First-principles data

MnFeRuGe in F-43m, #216 by r²SCAN => interband contribution to ε2 at 3 eV 21, interband contribution to ε2 at 5 eV 9.0
Sc3AlN2 in P63/mmc, #194 by r²SCAN => L* 72, CIE 1976 a* coordinate 5, color parameter b* 12, chroma C* 13
BaFe2Se3 in Pm, #6 by r²SCAN+rVV10 => maximum spin moment within an atomic sphere 3.17 μ_B; vs experiment: BaFe2Se3 (orthorhombic Pnma): ordered moment = 2.8 μB (powder, for Fe, neutron scattering)
BiRhO3 in Cmcm by r²SCAN => K/G 2.33, speed of sound (longitudinal) 4.94 km/s, shear sound velocity 2.58 km/s, Debye-averaged speed of sound 2.89 km/s, ΘD 374 K, amorphous limit of the lattice thermal conductivity 1.1 W/(m K)